orthorhombic TiGeSi2O8 [Immm], (100)-plane biaxial strain: -1%; hybrid DFT (HSE06); calculated minimum direct band gap: 3.419 eV
trigonal In6NP3Sb2 [P3m1], -2.4% strain along [1-100], no Poisson relaxation; DFT (r2SCAN) (remark: doubtful: the k-mesh, or the interpolation on it, may be too coarse); D(E) averaged from about 0.4 eV below to about 0.4 eV above EF: 0.072 states/eV per atom
tetragonal TiO2 (titanium(IV) oxide) [P4_2/nmc]; DFT (LDA); V/N: 9.3 A^3/atom; vs experimental value: TiO2 (P42/mnm): volume = 10.39 Å³/atom (300 K, diffraction)
half-Heusler titanium cobalt antimonide; DFT-PBEsol; bulk modulus B: 158 GPa
trigonal AuScSe2 [P3m1]; DFT-PBEsol (remark: doubtful); V/N: 24.6 A^3/atom
cubic LiPd2Ga [Fm-3m], using the LiPd2Sn cell parameters; DFT (r2SCAN); D(E) averaged from about 0.2 eV below to about 0.2 eV above EF: 0.462 states/eV per atom; avg. Fermi velocity vF: 6.510 10⁵ m/s
wurtzite indium monoarsenide [P6_3mc], (11-20)-plane biaxial strain: -1.2%; GFN1-xTB (tight binding); energy relative to the unstrained structure: 1.787 meV atom⁻¹; average in-plane normal stress (+ tensile, − compressive): -0.855 GPa
orthorhombic TaNbMo2Al12 [Pmmm], (001)-plane biaxial strain: +3%; PET-OMat-S (machine-learned potential); V/N: 16.3 A^3/atom